Calculated properties

9R-BaRuO<sub>3</sub>
functional: vdW-DF-cx
spin moment of Ru: 0.00 μB

Ba4Ru3O10 [Cmce]
functional: BEEF-vdW
spin moment of Ru: 0.94 μB
observed: ordered moment = 1 μB (for Ru, neutron powder diffraction)

RuO2 [Pa-3]
functional: PBE0
spin moment of Ru: 1.09 μB

layered perovskite Sr<sub>2</sub>RuO<sub>4</sub> [#139]
functional: HSE06 hybrid DFT
spin moment of Ru: 1.02 μB